Computed values

Fe2AlO4 (C2/c) by r2SCAN+U → cell volume per atom 10.3 A^3/atom
LiCo2Rh (P-3m1) by DFT (r2SCAN) → cell volume per atom 12.5 A^3/atom
lanthanum(III) phosphate (I41/a), spin-unpolarized by r2SCAN+rVV10 → cell volume per atom 12.3 A^3/atom [experimental value: LaPO4 (P21/c): volume = 12.66 Å³/atom (diffraction)]
YMo4N5 (Pmma) by r2SCAN+rVV10 → cell volume per atom 12.0 A^3/atom
Ba2FeCrO5 (Imma) by r2SCAN+U → cell volume per atom 14.4 A^3/atom
GeSeS (Cc) by r2SCAN+rVV10 → cell volume per atom 27.2 A^3/atom
Ca3WInAs5 (P63/m) by DFT (r2SCAN) → cell volume per atom 25.5 A^3/atom
InGaSb4 (Cm), no spin by r2SCAN+rVV10 → cell volume per atom 31.1 A^3/atom